DFT results

According to r2SCAN meta-GGA, BrF3 (space group No. 36) has a volume of 16.0 Å³ per atom. As measured, BrF3 (Cmc21) has a volume of 16.07 Å³/atom (diffraction).
At the r2SCAN meta-GGA level, RbMoB3O8 (space group P1) shows a volume of 15.3 Å³ per atom.
According to r2SCAN+rVV10, SnCsSb (space group No. 19) has a magnetic moment per atom of 0.00 Bohr magnetons per atom.
According to G0W0@r2SCAN (with r2SCAN's spin-orbit coupling added), NaIO3 (space group No. 161) has a theoretical spin-orbit-corrected G0W0 minimum direct gap of 4.90 eV and a theoretical minimum direct gap minus fundamental gap from G0W0 with spin-orbit coupling of 0.00 eV.